Computed values

With Stillinger-Weber (force field), we obtain for HgZn6Te7 [I-4m2] a bulk modulus B0 of 50 GPa.
With HSE06+D3, we obtain for SiSSe [#46] a volume of 28.4 A^3/atom.
Calculations on AlCo4Mn2Ge [#123] (+3% uniaxial deformation along [001], cell otherwise fixed) with DFT-PBEsol yield a magnetic moment per atom of 1.13 μB per atom.
Calculations on Cd6BeSe7 [#146] with GLLB-SC yield a theoretical energy gap of 1.79 eV.
Calculations on PbH3BrClF [Pnma] (on the lattice of SnH3BrClF) with HISS yield a theoretical lowest direct bandgap of 4.753 eV and a reciprocal of the direction-averaged inverse hole effective mass of 2.381 m₀.
With v2-sregTM, we obtain for Ta2Zr4SiC4 [#12] (P = 4 GPa) a D(E) averaged from about 0.4 eV below to about 0.4 eV above EF of 0.327 states/eV per atom.
Calculations on RuLaGe [#129] with DFT-PBEsol yield a D(E) averaged from about 0.2 eV below to about 0.2 eV above EF of 0.780 states/eV per atom.
Calculations on Ga2Co2ZrHfMg2 [#115] (lattice fixed to that of Mg2HfZrRh2Ga2) with optB88-vdW yield a D(E) averaged from about 0.2 eV below to about 0.2 eV above EF of 0.733 states/eV per atom, a spin polarization P close to the Fermi level of -20.44 % and a maximum atom-resolved spin moment of 0.846 μB.
With DFT-PBEsol, we obtain for GaInS3 [#169] a reciprocal of the direction-averaged inverse hole effective mass of 1.854 m₀.
With DFT-PBEsol, we obtain for Sc2Se2Te [#71] ((001) biaxial strain, ε = -1%) (remark: doubtful: the gap is so narrow that the bands may be inverted) a reciprocal of the direction-averaged inverse hole effective mass of 0.203 m₀.
With DFT-r2SCAN, we obtain for FeMnNi2 [#25] a theoretical energy gap of 0.00 eV.
With r2SCAN+D3(BJ), we obtain for C2H6N10O2 [#2] (P = 4 GPa) a volume of 7.7 A^3/atom. Measurements on C2H6N10O2 (P-1) at ambient pressure find a volume of 8.73 Å³/atom (153 K, diffraction).
With DFT-HSE06, we obtain for Al7Mo6 [#166] a theoretical energy gap of 0.00 eV.
Calculations on KCO2H [#63] (+2% (100) biaxial strain, out-of-plane dimension fixed) with HSE06+BSE yield a binding energy E_bind of the lowest momentum-direct exciton of 3.805 eV, a lowest dipole-allowed exciton energy of 5.182 eV and an optical absorption threshold at 10 per micron of 5.103 eV.
Calculations on W2Ti2S3Te5 [P3m1] with DFT-r2SCAN (remark: doubtful: it includes the strain energy of another functional's geometry) yield a heat of formation of -0.59 eV/atom.
Calculations on TeAsI [#11] with HSE06+D3 yield an electron effective mass m* of 0.27 m₀.
With MVS, we obtain for CO2 [P42/mnm] (at 3 GPa) a theoretical energy gap of 7.82 eV.
With Stillinger-Weber (force field), we obtain for Zn3STe2 [#1] (remark: doubtful: it relaxed to a cell whose proportions differ from the given one's by over 8%) a volume of 24.1 A^3/atom.
With DFT-PBEsol, we obtain for NiAu2 [C2/m] a D(E) averaged from about 0.2 eV below to about 0.2 eV above EF of 0.828 states/eV per atom, a spin polarization P close to the Fermi level of -39.27 %, a modulus of rigidity (Hill average) of 40.69 GPa, a VRH-averaged elastic modulus E of 113.7 GPa, a maximum atom-resolved spin moment of 0.298 μB and a Hill-averaged Poisson ratio of 0.398.
With GAM, we obtain for beta-V2Mn2O7 [#12] ((001) biaxial strain, ε = -1.6%) a volume of 13.3 A^3/atom. In the lab, unstrained V2Mn2O7 (C2/m) shows a volume of 12.85 Å³/atom (diffraction).
Calculations on AlInP2 [#115] (uniaxial strain ∥ [001]: +2%) with DFT-r2SCAN yield a theoretical lowest direct bandgap of 2.118 eV. When Al0.5In0.5P (alloy, F-43m) is measured, the smallest direct gap is 2.69 eV (film, 5 K).
With MACE-MPA-0 (machine-learned potential), we obtain for Hg2Cd2KAs3 [#166] a bulk modulus B0 of 24 GPa.
With DFT-PBEsol, we obtain for TaPb2 [Fddd] a volume of 23.6 A^3/atom.
With DFT-r2SCAN, we obtain for ScHfZr2N4 [P2/m] a bulk modulus B0 of 255 GPa.